Calculations on tetragonal SnSe₂ (P4₂/mnm) with PBEsol yield a volume of 27.4 Å³/atom. In experiments on SnSe2 (P-3m1), the volume is 25.74 Å³/atom (diffraction).
With PBEsol, we obtain for rhombohedral In₃Au₂Pd (R3m) (8 GPa) a density of states within about 0.2 eV of the Fermi level of 0.365 states/eV per atom.
With HSE03, we obtain for SnGeSeTe (Pmc21) (-2% biaxial strain in the (100) plane) a calculated smallest direct gap of 0.803 eV.
With PBE, we obtain for tetragonal BiAgGe₂P₄ (I4̄) ((001) in-plane biaxial strain of -1%) a volume of 23.9 Å³/atom.
With r²SCAN, we obtain for hexagonal Na₃Cl₂Br (P6̄m2) ((0001) in-plane biaxial strain of +1.5%) a volume of 24.0 Å³/atom.
With PBEsol, we obtain for monoclinic InNaI₂O₆ (Pc) (remark: doubtful: the cell's symmetry or starting geometry may have kept it from a lower structure) a hole mass (harmonic mean over directions) of 1.546 m_e.
Calculations on monoclinic ordered NaPTe₁.₅S₁.₅ (Cm) with PBE (remark: doubtful) yield a hole mass (harmonic mean over directions) of 0.646 m_e.
With LDA, we obtain for tetragonal ZnNdSbO (P4/nmm) ((001) in-plane biaxial strain of +1.5%) a magnetic moment of 0.77 μB/atom.
Calculations on W6ZnSiSe6 (P-6) (at 6 GPa) with GFN1-xTB (tight binding) yield a density of states within about 0.4 eV of the Fermi level of 0.237 states/eV per atom.
Calculations on trigonal PdCo₃ (P3̄m1) with PBEsol yield a lattice constant a of 2.560 Å, a lattice constant c of 32.68 Å, a density of 10.14 g/cm³, a mean distance to the nearest neighbour of 2.474 Å, a shortest distance from Co to its first shell of neighbours of 2.412 Å and a longest distance from Co to its first shell of neighbours of 2.619 Å.
Calculations on monoclinic TiBaO₂S (Pm) (uniaxial [010] strain of -1.6%) with PBE yield a volume of 18.5 Å³/atom.
With PBE, we obtain for tetragonal ordered InAs₀.₅Sb₀.₅ (P4mm) (relaxed from a Pmm2 structure) a volume of 26.9 Å³/atom.
With LAK, we obtain for tetragonal Pb₂SbTaO₆ (P4/mmm) (8 GPa) a volume of 13.9 Å³/atom.
Calculations on trigonal ordered Mg₀.₃₇₅Zn₀.₆₂₅O (P3m1) (strained +1.5% in shear between [112̄0] and [0001]) with HSE06@PBE yield a calculated smallest direct gap of 3.140 eV.
Calculations on monoclinic ordered Sn₀.₇₅Ge₀.₂₅O₂ (C2/m) ((010) in-plane biaxial strain of +1.5%) with LDA yield a calculated smallest direct gap of 0.542 eV.
With MACE-MPA-0 (machine-learned potential), we obtain for TaSbO5 (P2/m) a volume of 12.7 Å³/atom.
With MS2, we obtain for an atomically thin sheet of CrSBr (-1.2% in-plane uniaxial strain perpendicular to the shortest lattice vector) a largest spin moment on one atom of 2.749 μB.
Calculations on hexagonal ordered CdS₀.₅Te₀.₅ (P6₃mc) with PBEsol yield a density of 5.448 g/cm³, a mean distance to the nearest neighbour of 2.600 Å, a lattice constant a of 4.354 Å, a lattice constant c of 14.28 Å and a mean distance from the Cd site to its 4 nearest neighbours of 2.676 Å.
With HSEsol, we obtain for orthorhombic SnO₂ (C222₁) (same cell size and shape as TiO₂) a calculated band gap of 3.59 eV. In experiments on unstrained SnO2 (phase not stated), the band gap is 3.6 eV (macroscopic bulk).
With PBE, we obtain for tetragonal Ni₄W₅Sb₄ (I4/m) a lattice constant a of 9.982 Å and a lattice constant c of 4.365 Å.
Calculations on MgGd2Pt9 (R3m) with PBE+U yield a formation energy of -0.78 eV/atom.
Calculations on trigonal TiZrHfN₃ (P3m1) ((0001) in-plane biaxial strain of +0.8%) with WC yield a density of states within about 0.4 eV of the Fermi level of 0.357 states/eV per atom.
With PBEsol, we obtain for orthorhombic AgCo (Fdd2) (remark: doubtful: it includes the strain energy of another functional's geometry) an energy relative to the P-6m2 order of -27.61 meV/atom.
Calculations on orthorhombic HfGe₂SiO₈ (Pmmm) (uniaxial [001] strain of +0.5%) with PBEsol yield an electron effective mass of 0.34 m_e.
Calculations on IrCuAl5 (Cm) with r²SCAN yield a calculated band gap of 0.00 eV.
With HSE06, we obtain for tetragonal MnBaSb₂ (I4/mmm) ((001) in-plane biaxial strain of +3%) a magnetic moment of 0.00 μB/atom.
Calculations on 2H-MoTe2 (P63/mmc) with rev-vdW-DF2 yield a volume of 25.4 Å³/atom. Experimentally, it has a volume of 24.96 Å³/atom (diffraction).
With PBEsol, we obtain for trigonal ordered CuIn₀.₅Ga₀.₅O₂ (P3̄m1) ((0001) in-plane biaxial strain of +1.2%) an energy relative to the unstrained cell of 2.042 meV/atom and a mean in-plane stress, positive in tension of 2.451 GPa.
With PET-OMat-S (machine-learned potential), we obtain for monoclinic Ni₄HfCaSi₄ (C2/m) a formation energy of -0.68 eV/atom.
With PBE, we obtain for hexagonal Nb₃CrC₂N₂ (P6̄m2) (remark: not the ground state) a density of states within about 0.2 eV of the Fermi level of 0.530 states/eV per atom, a spin polarisation near the Fermi level of 13.51 % and a largest spin moment on one atom of 1.669 μB.
With MACE-MPA-0 (machine-learned potential), we obtain for trigonal TiSi₃C₄ (P3m1) a volume of 11.3 Å³/atom.
With PBEsol, we obtain for LaLuAl2O6 (I-42m) (-2% uniaxial strain along [110]) an electron effective mass of 0.71 m_e.